SrAg2SiS3Se in P1 was studied in r2SCAN, where its electron effective mass equals 0.27 electron masses.
Sr6ZrSe8 in Fm-3m was studied in DSH, where its computed smallest direct gap equals 3.545 eV.
Within PBEsol, BaSrC2O6 in Pm, No. 6 is found to have a volume of 14.3 Å³ per atom.
cubic trihafnium tetranitride was studied in LC-ωPBE, where its computed smallest direct gap equals 6.771 eV. In the lab, it shows a band gap of 1.8 eV (cubic Th3P4 type, nearly direct; spectroscopy combined with theory, soft X-ray spectroscopy).
Pb3Zn3Se5Te in P3m1, No. 156 was studied in r2SCAN, where its volume equals 30.9 Å³ per atom.
sodium tetrahydridogallate in F-43m, No. 216 was studied in vdW-DF-cx, where its volume equals 13.6 Å³ per atom. In the lab, NaGaH4 (Cmcm) shows a volume of 13.32 Å³/atom (diffraction).
Within HSE06, Pd3Au in I4/mmm, No. 139 (-0.75% biaxial strain parallel to (100)) is found to have a density of states within about 0.2 eV of the Fermi level of 0.954 states/eV per atom, a mean Fermi velocity of 3.772 10⁵ m/s, an energy relative to the unstrained cell of 0.244 meV/atom and a mean in-plane stress, positive in tension of 0.089 GPa.
InGaSTe2 in Cc, No. 9 ((001)-plane biaxial strain: -1.5%, cell clamped out of plane) was studied in r2SCAN, where its mean distance to the nearest neighbour equals 2.428 Å, its shortest distance from Te to its first shell of neighbours equals 2.637 Å and its longest distance from Te to its first shell of neighbours equals 2.848 Å.